compound; symmetry; case; method; remark; ionization energy [eV]; experiment
MoWSe2Te2; Cm; 2D form, 1L nanosheet; rev-vdW-DF2; -; 5.12; -
HfOS; P213; (001) surface, 8.4 Å film; HSE06@PBE; -; 5.78; -
MoWS2Te2; Cm; 2D form, 2L; rev-vdW-DF2; -; 5.20; -
Sb2Se3; Pnma; 2D form, 3L; PBE+D3(BJ); -; 4.96; Sb2Se3 (orthorhombic, Pbnm setting, Pnma): ionisation energy = 5.13 eV ((100) face, XPS valence band edge and secondary electron cut-off)
Ga3PAs2; Imm2; (010)-oriented surface, 6.0 Å thick; DFT-LDA; -; 5.38; -
magnesium cadmium zinc oxide Mg2CdZnO4; R3m; (11-20)-oriented surface, 6.2 Å thick; HSE; -; 6.23; -
GeBiInTe4; R3m; 2D form, 1L nanosheet; rev-vdW-DF2; doubtful; 5.36; -
diamond (C); -; (111)-oriented surface, hydrogen-terminated film, 18.6 Å thick; HSE06@PBE; -; 3.98; -